1. CaPt3Ga4 (space group P4/mmm), on the lattice of SrPt3Ga4: DFT-r2SCAN phonon-limited in-plane resistivity ρab at 300 K 16.42 uOhm cm, ρc (phonon-limited, 300 K) 30.95 uOhm cm, electron-phonon coupling constant λ 0.570, average distance an electron travels between collisions at 300 K 6.669 nm
2. SnSi3 (space group Cmcm), on the lattice of GeSi3: MS2 calculated minimum vertical band gap 0.527 eV
3. GaB4As4Sb (space group Imm2): PET-MAD-S 1.6 (machine-learned potential) elastic Debye temperature θD 522.0 K
4. LiCaAs (space group P63/mmc): DFT-PBEsol hole effective mass mh* harmonically averaged over directions 0.197 m₀
5. Zn3Ag (space group P-6m2), on the lattice of Au3Ag: WC (remark: doubtful) average DOS within approximately ±0.2 eV of the Fermi level 0.331 states/eV per atom, average Fermi velocity 9.657 10⁵ m/s
6. CsRb3Ni2O4 (space group Amm2): DFT-HSE06 maximum zone-centre vibrational frequency of the computational cell 844.9 cm⁻¹, largest local spin magnetic moment μ_spin 1.463 μB, alloy formation enthalpy from the I4/mmm parent compounds Cs2NiO2 and Rb2NiO2 6.911 meV/atom
7. Ba2Ag (space group P-3m1): DFT-PBEsol (remark: without LO-TO splitting) highest optical phonon frequency at Γ 94 cm⁻¹
8. BeZn4SeTe4 (space group Imm2): DFT-r2SCAN E_f -0.58 eV/atom
9. HfPd5 (space group Cmmm): DFT-r2SCAN lowest ω_opt(Γ) (< 0 if imaginary) 109.0 cm⁻¹
10. CuNiGe4 (space group R-3m): DFT (LDA) E_f 0.01 eV/atom
11. 1T-VTe2 (space group P-3m1): HSE06+D3(BJ) average DOS within approximately ±0.2 eV of the Fermi level 0.385 states/eV per atom, spin polarization near the Fermi level 44.27 %, largest local spin magnetic moment μ_spin 1.832 μB
12. Rb4HCl2Br (space group P2/m): PET-OMAD-S (machine-learned potential) (remark: without LO-TO splitting) highest optical phonon frequency at Γ 454 cm⁻¹
13. hcp Ag (space group P63/mmc), -1% biaxial strain in the (11-20) plane: DFT (LDA) V/N 16.0 Å^3/atom; vs observed: unstrained Ag (P63/mmc): volume = 17.81 Å³/atom (diffraction)
14. CuAu-ordered GaAlAs2, -2.25% biaxial strain in the (100) plane: DFT-HSE06 calculated minimum vertical band gap 1.718 eV
15. MgSbSe2I (space group C2/m), +1.6% uniaxial strain along [100], other dimensions held: DFT-r2SCAN lowest ω_opt(Γ) (< 0 if imaginary) 37.68 cm⁻¹, average electronic part of the relative permittivity 7.581, long-wavelength refractive index n∞ averaged over polarisation directions 2.753
16. CuPd2Sn (space group Fm-3m): MS2 V/N 15.1 Å^3/atom
17. Y2ZnNi3 (space group R-3m): PBEsol+DMFT maximum dynamically screened moment of a d shell in the paramagnetic state 0.049 μB, maximum short-time (τ = 0) d-shell moment 1.009 μB, mass enhancement factor 1.181
18. Sn2GeSTe2 (space group P3m1), at 8 GPa: DFT-PBEsol (remark: without LO-TO splitting) highest optical phonon frequency at Γ 219 cm⁻¹
19. 4H-SiC: DFT-PBEsol calculated Eg 2.11 eV; vs observed: band gap = 3.3 eV (4H, approximate)
20. rhombohedral CdSnO3: SevenNet-0 (machine-learned potential) (remark: without LO-TO splitting) highest optical phonon frequency at Γ 566 cm⁻¹
21. Zr4PdAu (space group I422): EAM (force field) lowest ω_opt(Γ) (< 0 if imaginary) 46.79 cm⁻¹
22. YIrH6 (space group R-3m): DFT-r2SCAN (remark: doubtful) average electron effective mass 0.66 m₀
23. CoNi3Mn4 (space group Im-3m): mBEEF calculated Eg 0.00 eV
24. MgCdTe2 (space group P-4m2), at 1 GPa: PET-MAD-S 1.6 (machine-learned potential) directionally averaged lattice thermal conductivity κL at 300 K 5.730 W/m·K, basal-plane (⊥ c) lattice thermal conductivity at T = 300 K 5.835 W/m·K, lattice thermal conductivity parallel to c (300 K) 5.520 W/m·K, isotropic average of the lattice thermal conductivity tensor at 300 K in the absence of isotopic disorder 5.854 W/m·K
25. Ti4CN3 (space group I4/mmm): DFT-PBEsol compression modulus 292 GPa
26. Ti6In2N (space group Fm-3m): DFT-HSE06 average DOS within approximately ±0.2 eV of the Fermi level 1.018 states/eV per atom
27. wolframite InTaO4 (space group P2/c), +1% biaxial strain in the (001) plane: DFT-PBEsol (remark: without LO-TO splitting) highest optical phonon frequency at Γ 789 cm⁻¹; vs observed: unstrained InTaO4 (P2/c): highest zone-centre phonon = 829 cm⁻¹ (powder, Raman scattering)
28. YZr2N3 (space group I4/mmm), +1% biaxial strain in the (001) plane: MS-B86bl V/N 13.1 Å^3/atom
29. BaSrPtBr (space group P2_1/m), on the lattice of BaSrPtI: optB86b-vdW average DOS within approximately ±0.2 eV of the Fermi level 0.406 states/eV per atom
30. AgCuHgSiSe4 (space group I-4): PET-OMAD-S (machine-learned potential) lowest ω_opt(Γ) (< 0 if imaginary) 28.90 cm⁻¹, directionally averaged lattice thermal conductivity κL at 300 K 0.738 W/m·K, basal-plane (⊥ c) lattice thermal conductivity at T = 300 K 0.782 W/m·K, lattice thermal conductivity parallel to c (300 K) 0.651 W/m·K, isotropic average of the lattice thermal conductivity tensor at 300 K in the absence of isotopic disorder 0.741 W/m·K
31. W2Ru3Al3 (space group Amm2): DFT-PBEsol V/N 14.2 Å^3/atom
32. Sr2PtPd3 (space group R-3m), +1.6% biaxial strain in the (10-10) plane: DFT-r2SCAN lowest ω_opt(Γ) (< 0 if imaginary) 76.48 cm⁻¹